{"compound": "HgZn2Te3", "space_group": "Imm2", "method": "GGA-PBEsol", "atomic volume [A^3/atom]": 29.9}
{"compound": "InAl2BP4", "space_group": "P3m1", "method": "r²SCAN", "formation energy per atom [eV/atom]": -0.31}
{"compound": "inverse perovskite Ti3InN", "method": "r²SCAN", "unit cell dimension a [Å]": 4.181, "crystallographic density Dx [g cm⁻³]": 6.190, "average nearest-neighbour interatomic distance [Å]": 2.264, "distance from nitrogen to the closest atom in its first coordination shell [Å]": 2.090, "maximum first-shell bond length around nitrogen [Å]": 2.090, "experiment": "a = 4.19 Å (perovskite), density = 6.15 g/cm³ (cubic, X-ray density)"}
{"compound": "Mn2CoGe", "space_group": "F-43m", "system": "-3% biaxial strain in the (001) plane", "method": "HISS", "calculated E_gap [eV]": 0.00}
{"compound": "FeSi-type MnSi", "method": "GGA-PBEsol", "net spin moment [μB/atom]": 0.45, "experiment": "saturation moment per atom = 0.2 μB (magnetization measurement)"}
{"compound": "Sc2AsTe", "space_group": "P63/mmc", "system": "-2% equibiaxial strain in (0001)", "method": "r²SCAN", "atomic volume [A^3/atom]": 22.3}
{"compound": "YAgSe2", "space_group": "P212121", "method": "r2SCAN+D3(BJ)-ATM+SOC", "atomic volume [A^3/atom]": 24.5}
{"compound": "ZrTiPt", "space_group": "P4/nmm", "method": "HSE06", "atomic volume [A^3/atom]": 17.9}
{"compound": "Sn2CGe", "space_group": "P63mc", "system": "-3.6% equibiaxial strain in (10-10)", "method": "LDA+SOC", "calculated E_gap [eV]": 0.00}
{"compound": "Ge2N2O", "space_group": "Cmc21", "method": "LDA", "atomic volume [A^3/atom]": 13.6, "experiment": "volume = 13.68 Å³/atom (diffraction)"}
{"compound": "LiC2O2", "space_group": "C2/m", "system": "-1% biaxial strain in the (010) plane", "method": "HSE06", "calculated min. direct gap [eV]": 4.088, "strain energy per atom [meV per atom]": 0.692, "average in-plane stress (tensile positive) [GPa]": -1.001}
{"compound": "Hf8AlPb3", "space_group": "P422", "method": "GGA-PBEsol", "bulk elastic modulus [GPa]": 106}
{"compound": "ordered In0.5Ga0.25Al0.25As0.75P0.25", "space_group": "Cm", "system": "+2% equibiaxial strain in (001)", "method": "PBEsol+D3(BJ)", "calculated min. direct gap [eV]": 0.380}
{"compound": "Na2TlPSe4", "space_group": "I-42m", "method": "BEEF-vdW", "atomic volume [A^3/atom]": 29.9}
{"compound": "Zr3NiO", "space_group": "Cmcm", "system": "+1.5% equibiaxial strain in (010)", "method": "HLE17", "average DOS within approximately ±0.2 eV of the Fermi level [states/eV per atom]": 0.747}
{"compound": "Zr2Mo3N5", "space_group": "P-6m2", "method": "HSE06", "remark": "doubtful: it includes the strain energy of another functional's geometry", "formation energy per atom [eV/atom]": -0.71}